## Cu1 Hf2 Ir5 [I4/mmm, no. 139]
PBE results
magnetic moment: 0.00 μB per atom

## Zr3Nb2GaAl3 [P-3m1]
r2SCAN results
volume: 18.5 Å³ per atom

## Al1 F9 La2 [Pc, no. 7]
a learned potential, on a structure that the potential relaxed and DFT didn't results
volume by a learned potential, on a structure that it relaxed and DFT didn't: 14.06 Å³ per atom
formation energy by a learned potential, on a structure that it relaxed and DFT didn't: -4.214 eV per atom
energy above rivals by a learned potential, on a structure that it relaxed and DFT didn't: 93 meV per atom

## rocksaline MgWN2
r2SCAN results
volume: 9.7 Å³ per atom

## Ce1 Ga6 K2 [R-3m, no. 166]
r2SCAN results
density: 4.51 g/cm³
energy above competing phases: 150 meV/atom
cohesive energy: 2.78 eV/atom
states at Fermi level: 0.43 per eV per atom

## Be1 Li1 P1 [P4/nmm, no. 129]
HSE06 results
calculated band gap: 1.75 eV

## F4 Mn1 Na1 [C2/c, no. 15]
r²SCAN+U+rVV10 results
formation energy: -2.89 eV per atom

## Al1 O4 Ru1 [I41md, no. 109]
a study of an altermagnet's splitting in HSE06 (with r²SCAN+rVV10's k-mesh correction) results
mean altermagnetic splitting in HSE06: 0.155 eV

## F6 K1 Sb1 Sr1 [P3, no. 143]
r2SCAN results
density: 4.41 g/cm³
energy above competing phases: 35 meV/atom
cohesive energy: 4.37 eV/atom

## GdPd6Pb [Fm-3m]
r2SCAN results
remark: the magnetic order is undecided
largest atomic moment: 7.03 μB
magnetisation: 0.62 T
size of the spin polarisation at Fermi level: 4 %
lead of parallel spins over the best other order: 2 meV per magnetic atom

## alpha-copper(II) iodate
r²SCAN+rVV10 results
remark: the magnetic order is undecided
magnetic moment: 0.11 μB per atom

## Ca3GeN [Pm-3m]
PBE results
formation energy: -0.73 eV per atom

## Cl1 H2 P1 [Cmc21, no. 36]
r²SCAN+D4 results
volume: 17.6 Å³ per atom

## C1 Cl2 O1 Pt1 [P42/m, no. 84]
r²SCAN+D4 results
formation energy: -0.68 eV per atom

## B12 La3 O2 [I4/mmm, no. 139]
PBE results
density: 4.84 g/cm³
energy above competing phases: 225 meV/atom
cohesive energy: 6.39 eV/atom
states at Fermi level: 0.12 per eV per atom

## distorted inverse spinel lithium copper vanadate
HSE06 results
calculated band gap: 3.36 eV
measured: optical gap = 2.15 eV (single crystal, along b, ellipsometry on cooling)